CaSc2O4 [#62] by an estimate of Ce³⁺'s light (PBEsol ΔSCF and a learned potential's force constants) → Ce(III) luminescence Stokes shift (est.) 0.41 eV, estimated spectral width of each of the two luminescence bands of trivalent cerium at 300 K 261 meV
LaPdCu [#189] by DFT-r2SCAN → incompressibility 81 GPa
Nd11Ir4In9 [#65], (010) facet by DFT-r2SCAN → specific surface energy 1.1 J m-2
Zn2GaPN4 [#31] by r2SCAN+rVV10 (remark: no self-trapped carrier was found) → stabilisation energy of the self-trapped hole relative to the delocalised hole 0.00 eV
La3Ni3Si7 [#38], (100) facet, spin-unpolarized by DFT-r2SCAN → specific surface energy 1.4 J m-2
FeNi12Sn3 [P4/mmm] by DFT-r2SCAN → theoretical density 9.54 g/cm3, energy relative to the most stable decomposition products 17 meV per atom, cohesive energy of the solid 4.51 eV atom⁻¹, DOS at the Fermi level 0.45 per eV per atom
Sc3Bi2S [#71], (103) facet by DFT-PBEsol → work function Φ 3.9 eV
Ru3Rh5 [#25] by DFT-r2SCAN → formation energy per atom 0.0 eV atom⁻¹
La5Si4 [P41212], (110) surface by DFT-r2SCAN → work function Φ 2.6 eV
Sn2NbSb(PO4)6 [R3] by r2SCANh → computed Eg^dir 4.74 eV, computed energy gap including spin-orbit interaction 4.68 eV, theoretical density 3.66 g/cm3, energy relative to the most stable decomposition products -3 meV per atom
cubic HfMo2O8 [#198] by DFT-r2SCAN → magnetic moment 0.0 μB/atom
Sr4MnTi3O12 [#229], neutral missing O atom (VO) by DFT-r2SCAN → ΔM_tot per vacancy 0.00 Bohr magnetons
La2Ga2Si [#63] by r2SCAN+rVV10 → G 47 GPa, modulus of elasticity 115 GPa
Bi2(SeO3)3 [P21/c], Ge on Bi's site by the study of a defect (r2SCAN, against HSE06's band edges) → mid-gap defect formation energy in the most favourable chemical-potential limit 2.18 eV
BaSn3O4 [P-62c] by a search for surface states (r2SCAN) → computed in-gap extent of unoccupied surface states below the bulk CBM 0.00 eV, computed extent of occupied surface states into the band gap 0.00 eV, computed combined extension of occupied and unoccupied surface states into the gap 0.00 eV
ordered Mg0.5Hg0.25Cd0.25S [#121] by r2SCAN+U, scaled to measurement → photoluminescence (PL) emission energy of divalent manganese from r2SCAN with a Hubbard U correction 2.13 eV